DFT results

monoclinic YCl3 (yttrium chloride) (space group #12) by optB86b-vdW → a-axis lattice constant 6.853 Å, cell length b 11.753 Å, length of lattice vector c 6.344 Å, lattice angle β 111.06 degrees; vs experiment: a = 6.92, b = 11.94, c = 6.44 Å (diffraction, on the paper's own axes)